How well do first-principles methods describe ErOs2Si2 (I4/mmm)?

Lattice constant c: measured: 9.627 Å (diffraction) | calculated: DFT (PBEsol) 9.659 Å
Volume: measured: 16.31 Å³/atom (diffraction) | calculated: DFT (PBE) 16.68 Å³/atom; SCAN+rVV10 16.1 Å³/atom; r2SCAN meta-GGA 16.44 Å³/atom; SevenNet-0 (machine-learned potential) 16.75 Å³/atom; DFT (PBEsol) 16.36 Å³/atom
Lattice constant a: measured: 4.116 Å (diffraction) | calculated: DFT (PBEsol) 4.115 Å